DFT results

Crystal  Space group  Case  observed  Theory  Result
NaSn2As2  R-3m  +1% biaxial strain parallel to (0001)  -  BLYP  density of states within about 0.2 eV of the Fermi level 0.384 states/eV per atom; energy relative to the unstrained cell 1.329 meV/atom; mean in-plane stress, positive in tension 0.716 GPa
CsCl-type IrAl  -  -  formation enthalpy = -185.5 kJ/mol (powder, direct synthesis calorimetry)  SCAN  energy of formation -1.2 eV/atom
ordered Cd0.75Zn0.25Se  Pmc21  -  -  PET-OMAD-S+D3(BJ) (machine-learned potential)  energy relative to the P21 order -1.237 meV/atom
ZrCr4N5  I4/mmm  -  -  PET-OMat-S (machine-learned potential)  shear modulus (Hill average) 125.5 GPa; Young's modulus (Hill average) 306.3 GPa; elastic constant C11 365.3 GPa; elastic constant C12 105.2 GPa; elastic constant C13 72.20 GPa; elastic constant C33 415.5 GPa